{"formula": "tetragonal CaZnO2", "sg": "P-4m2", "xc": "GGA-PBE", "computed direct band gap [eV]": 2.081}
{"formula": "tetragonal LuNaSSe", "sg": "I4_1md", "case": "uniaxial strain ε = +1.5% along [110]", "xc": "PBE0+D3(BJ)-ATM", "computed direct band gap [eV]": 3.580}
{"formula": "trigonal Y2InN3", "sg": "P-3m1", "xc": "LDA", "computed direct band gap [eV]": 1.905}
{"formula": "MgO", "sg": "Fm-3m", "case": "-0.75% uniaxial strain along [110]", "experiment": "unstrained MgO (Fm-3m): band gap 7.77 eV (reflectance)", "xc": "GGA-PBE", "computed direct band gap [eV]": 4.510}